Simulation summary

Task: estimate the HSE06 result for CaY2GaO (P4/mmm, #123).
Answer: elastic stiffness constant C33 142.5 GPa, elastic stiffness constant C44 57.27 GPa, νH 0.204, vL (polycrystal) 5.675 km/s, transverse elastic wave velocity in the polycrystal 3.460 km/s and elastic-constant Debye temperature TD 413.7 K

Task: estimate the PBEsol result for Mg2Pd3Sb (P-3m1).
Answer: elastic stiffness constant C33 203.3 GPa, elastic stiffness constant C44 30.21 GPa, νH 0.360, vL (polycrystal) 4.444 km/s, transverse elastic wave velocity in the polycrystal 2.075 km/s and elastic-constant Debye temperature TD 274.1 K

Q: What does PBEsol give for TaVAl6 (P4/mmm)?
A: The elastic stiffness constant C33 is 283.7 GPa, the elastic stiffness constant C44 is 107.9 GPa and the νH is 0.183.

Q: What does r2SCAN give for PdRhNi2AsP (P4mm, #99)?
A: The elastic stiffness constant C33 is 346.8 GPa, the elastic stiffness constant C44 is 26.95 GPa, the energy relative to the composition-weighted average of Rh2Ni2AsP and Pd2Ni2AsP in their P4mm forms is 10.90 meV per atom and the νH is 0.408.

Task: estimate the PBEsol result for Ti6Bi2N (P-3m1, #164).
Answer: elastic stiffness constant C33 221.9 GPa, elastic stiffness constant C44 37.53 GPa, νH 0.372, vL (polycrystal) 4.565 km/s, transverse elastic wave velocity in the polycrystal 2.062 km/s and elastic-constant Debye temperature TD 272.8 K

Q: What does r2SCAN give for La2PbSnO6 (R3, #146)?
A: The elastic stiffness constant C33 is 78.08 GPa, the elastic stiffness constant C44 is 40.56 GPa, the νH is 0.339, the vL (polycrystal) is 4.480 km/s, the transverse elastic wave velocity in the polycrystal is 2.210 km/s and the elastic-constant Debye temperature TD is 291.8 K.

Q: What does PBEsol give for Li2TeF6 (P312, #149)?
A: The elastic stiffness constant C33 is 53.58 GPa, the elastic stiffness constant C44 is 14.11 GPa, the νH is 0.328, the vL (polycrystal) is 3.872 km/s, the transverse elastic wave velocity in the polycrystal is 1.961 km/s and the elastic-constant Debye temperature TD is 285.3 K.

Task: estimate the PBEsol result for Sr3Au2Sn (P4/mmm).
Answer: elastic stiffness constant C33 63.86 GPa, elastic stiffness constant C44 24.58 GPa, νH 0.276, vL (polycrystal) 3.079 km/s, transverse elastic wave velocity in the polycrystal 1.712 km/s and elastic-constant Debye temperature TD 186.7 K

Q: What does PBEsol give for MgYSc4 (P4/mmm, #123)?
A: The elastic stiffness constant C33 is 61.62 GPa, the elastic stiffness constant C44 is 46.10 GPa, the νH is 0.275, the vL (polycrystal) is 5.094 km/s, the transverse elastic wave velocity in the polycrystal is 2.839 km/s and the elastic-constant Debye temperature TD is 323.6 K.

Q: What does PBEsol give for YSiGeTaO8 (I-4m2, #119)?
A: The elastic stiffness constant C33 is 486.8 GPa, the elastic stiffness constant C44 is 75.83 GPa, the maximum zone-centre vibrational frequency of the computational cell is 906.7 1/cm, the energy relative to the composition-weighted average of YSi2TaO8 and YGe2TaO8 in their I-4m2 forms is 10.25 meV per atom, the νH is 0.313 and the vL (polycrystal) is 7.290 km/s.

Task: estimate the LDA result for AgIn3Sb2Te2 (P-4m2).
Answer: elastic stiffness constant C33 62.76 GPa, elastic stiffness constant C44 24.13 GPa and νH 0.330

Task: estimate the PBEsol result for W8Mo (I4/mmm, #139).
Answer: elastic stiffness constant C33 535.6 GPa, elastic stiffness constant C44 142.9 GPa, νH 0.294, vL (polycrystal) 5.314 km/s, transverse elastic wave velocity in the polycrystal 2.869 km/s and elastic-constant Debye temperature TD 381.1 K

Q: What does PBEsol give for Rb2KTcO4 (I-4, #82)?
A: The elastic stiffness constant C33 is 27.35 GPa, the elastic stiffness constant C44 is 10.32 GPa, the νH is 0.333, the vL (polycrystal) is 3.462 km/s, the transverse elastic wave velocity in the polycrystal is 1.731 km/s and the elastic-constant Debye temperature TD is 213.4 K.

Q: What does PBEsol give for Zr4CuAs (P4/mcc)?
A: The elastic stiffness constant C33 is 189.1 GPa, the elastic stiffness constant C44 is 76.29 GPa, the νH is 0.313, the vL (polycrystal) is 5.198 km/s, the transverse elastic wave velocity in the polycrystal is 2.711 km/s and the elastic-constant Debye temperature TD is 339.0 K.

Task: estimate the PBEsol result for BaAg4Sb2 (P42/mnm, #136).
Answer: elastic stiffness constant C33 114.0 GPa, elastic stiffness constant C44 27.18 GPa and νH 0.364

Task: estimate the PBEsol result for LaPtGe3 (I4mm, #107).
Answer: elastic stiffness constant C33 156.1 GPa, elastic stiffness constant C44 44.20 GPa, νH 0.327, vL (polycrystal) 4.207 km/s, transverse elastic wave velocity in the polycrystal 2.135 km/s and elastic-constant Debye temperature TD 263.0 K

Q: What does r2SCAN give for Zr4MoGe3 (I4/mcm, #140)?
A: The elastic stiffness constant C33 is 272.2 GPa, the elastic stiffness constant C44 is 51.09 GPa, the νH is 0.280, the vL (polycrystal) is 5.718 km/s, the transverse elastic wave velocity in the polycrystal is 3.160 km/s and the elastic-constant Debye temperature TD is 396.5 K.

Task: estimate the PBEsol result for CsTlZn2Sb2 (P-3m1).
Answer: elastic stiffness constant C33 30.94 GPa, elastic stiffness constant C44 14.36 GPa, νH 0.264, vL (polycrystal) 2.915 km/s, transverse elastic wave velocity in the polycrystal 1.651 km/s and elastic-constant Debye temperature TD 173.5 K

Q: What does PBEsol give for Ta4Pt (I4/m, #87)?
A: The elastic stiffness constant C33 is 308.0 GPa, the elastic stiffness constant C44 is 90.23 GPa, the νH is 0.340, the vL (polycrystal) is 4.361 km/s, the transverse elastic wave velocity in the polycrystal is 2.149 km/s and the elastic-constant Debye temperature TD is 279.1 K.

Task: estimate the HSE06 result for NbRhCoGa (I-4m2, #119).
Answer: elastic stiffness constant C33 367.8 GPa, elastic stiffness constant C44 101.7 GPa and νH 0.316

Task: estimate the HSE06 result for Mg3Rh3In (R-3m, #166).
Answer: elastic stiffness constant C33 175.7 GPa, elastic stiffness constant C44 65.24 GPa and νH 0.261

Q: What does rVV10 give for HfTe (P4/nmm, #129)?
A: The elastic stiffness constant C33 is 42.56 GPa, the elastic stiffness constant C44 is 23.25 GPa and the νH is 0.248.

Task: estimate the r2SCAN result for LaYBi (P4/nmm, #129).
Answer: elastic stiffness constant C33 119.2 GPa, elastic stiffness constant C44 25.98 GPa, νH 0.256, vL (polycrystal) 3.633 km/s, transverse elastic wave velocity in the polycrystal 2.082 km/s and elastic-constant Debye temperature TD 215.1 K

Q: What does PBEsol give for Ca4RhAu3 (R-3m)?
A: The elastic stiffness constant C33 is 99.34 GPa, the elastic stiffness constant C44 is 23.04 GPa, the νH is 0.316, the vL (polycrystal) is 3.420 km/s, the transverse elastic wave velocity in the polycrystal is 1.775 km/s and the elastic-constant Debye temperature TD is 211.7 K.

Task: estimate the PBEsol result for TiNbCN (P-6m2, #187).
Answer: elastic stiffness constant C33 629.0 GPa, elastic stiffness constant C44 137.7 GPa and νH 0.341
Measurements on TiNbCN (alloy, Fm-3m) find a Poisson's ratio of 0.22 (sound velocity).

Task: estimate the PBEsol result for Co3Pt2NiSi3 (P3m1, #156).
Answer: elastic stiffness constant C33 290.2 GPa, elastic stiffness constant C44 88.82 GPa, νH 0.341, vL (polycrystal) 5.573 km/s, transverse elastic wave velocity in the polycrystal 2.735 km/s and elastic-constant Debye temperature TD 389.1 K

Task: estimate the r2SCAN result for NbIr3 (P63/mmc).
Answer: elastic stiffness constant C33 679.5 GPa, elastic stiffness constant C44 173.1 GPa, νH 0.252, vL (polycrystal) 5.684 km/s, transverse elastic wave velocity in the polycrystal 3.272 km/s and elastic-constant Debye temperature TD 440.3 K

Task: estimate the PBEsol result for Ca4SnP (P4/mmm, #123).
Answer: elastic stiffness constant C33 84.88 GPa, elastic stiffness constant C44 16.11 GPa, νH 0.261, vL (polycrystal) 4.920 km/s, transverse elastic wave velocity in the polycrystal 2.798 km/s and elastic-constant Debye temperature TD 298.0 K

Task: estimate the PBEsol result for Rb4PtAs2 (R-3m, #166).
Answer: elastic stiffness constant C33 32.58 GPa, elastic stiffness constant C44 5.41 GPa, νH 0.300, vL (polycrystal) 2.441 km/s, transverse elastic wave velocity in the polycrystal 1.304 km/s and elastic-constant Debye temperature TD 128.1 K

Task: estimate the PBEsol result for IrGa4Al (I4/mcm, #140).
Answer: elastic stiffness constant C33 237.2 GPa, elastic stiffness constant C44 15.90 GPa and νH 0.363

Q: What does HSE06 give for Sc2AsSe (P63/mmc, #194)?
A: The elastic stiffness constant C33 is 170.6 GPa, the elastic stiffness constant C44 is 73.69 GPa and the νH is 0.226.

Task: estimate the HSE12s result for Ti4Ru5Al (P4/mmm).
Answer: elastic stiffness constant C33 484.8 GPa, elastic stiffness constant C44 106.2 GPa and νH 0.271